First-principles data

Task: estimate the r2SCAN+rVV10 result for triclinic Ru$_4$Ir$_6$Sb$_{11}$Te$_9$ (P1).
Answer: atomic volume 22.2 Å³ per atom

Task: estimate the r2SCAN+rVV10 result for monoclinic WRe$_3$ON$_7$H$_4$ (Pm).
Answer: atomic volume 9.1 Å³ per atom

Task: estimate the r2SCAN result for rhombohedral Ta$_3$Hg$_2$C$_2$ (R-3m).
Answer: atomic volume 15.1 Å³ per atom

Q: What does r2SCAN give for GeSi2 (Imma)?
A: The atomic volume is 20.9 Å³ per atom.

Task: estimate the HSE06 result for AcNbO4 (Pnma).
Answer: atomic volume 14.7 Å³ per atom

Task: estimate the r2SCAN+D4 result for rhombohedral Te (R-3m).
Answer: atomic volume 31.9 Å³ per atom
Measurements on Te (P3221) find a volume of 33.77 Å³/atom (diffraction).

Task: estimate the r2SCAN+rVV10 result for Rb3BaGd2Lu2O7N (Cm).
Answer: atomic volume 16.8 Å³ per atom

Task: estimate the r2SCAN result for trigonal Tb$_4$Zr$_2$N$_5$ (P-3m1).
Answer: atomic volume 15.3 Å³ per atom

Q: What does r2SCAN give for orthorhombic ordered W$_{0.5}$Mo$_{0.5}$ (Cmmm)?
A: The atomic volume is 15.8 Å³ per atom.

Q: What does r2SCAN+rVV10 give for orthorhombic SbB$_3$O$_6$ (P2$_1$2$_1$2$_1$)?
A: The atomic volume is 12.4 Å³ per atom.

Task: estimate the r2SCAN result for LiVB3 (R-3m).
Answer: atomic volume 9.4 Å³ per atom

Task: estimate the HSE06 result for tetragonal LiMnO$_2$.
Answer: atomic volume 9.2 Å³ per atom
Experimentally, LiMnO2 (I41/amd) has a volume of 9.22 Å³/atom (diffraction).

Q: What does r2SCAN+rVV10 give for monoclinic ZrSi$_3$S$_8$ (P2$_1$)?
A: The atomic volume is 23.4 Å³ per atom.

Task: estimate the r2SCAN result for hexagonal ZrN (P6$_3$/mmc).
Answer: atomic volume 12.1 Å³ per atom
In experiments on ZrN (Fm-3m), the volume is 11.99 Å³/atom (diffraction).

Task: estimate the r2SCAN+rVV10 result for rhombohedral GaCr$_3$Te$_8$ (R-3m).
Answer: atomic volume 27.7 Å³ per atom

Q: What does HSE06 give for Ac3FeAl2O9 (P-3m1)?
A: The atomic volume is 11.8 Å³ per atom.